Benchmark for Rb4P21I (Cmcm)

Volume
- measured: 27.29 Å³/atom (diffraction)
- calculated, r2SCAN+rVV10: 27.38 Å³/atom